HfRe2 (P63/mmc): calculated and measured properties

Debye temperature
- measured: 293.8 K (calorimetric, quoted from the same group's earlier work)
- measured: 294 K (calorimetric, low-temperature specific heat)
- calculated, r2SCAN: 278 K

Lattice constant c
- measured: 8.593 Å (C14)
- measured: 8.593 Å (MgZn2 type (C14))
- calculated, PBE: 8.629 Å
- calculated, PBEsol: 8.562 Å
- calculated, r2SCAN: 8.592 Å

Band gap
- measured: 0 eV (C14, a metal, no gap)
- calculated, rev-vdW-DF2: 0.00 eV
- calculated, rSCAN: 0.00 eV
- calculated, LDA: 0.00 eV
- calculated, AM05: 0.00 eV
- calculated, r2SCAN: 0.00 eV
- calculated, optB88-vdW: 0.00 eV
- calculated, vdW-DF-C09: 0.00 eV
- calculated, LDA (VWN): 0.00 eV
- calculated, PBEsol: 0.00 eV
- calculated, WC: 0.00 eV
- calculated, PBE: 0.00 eV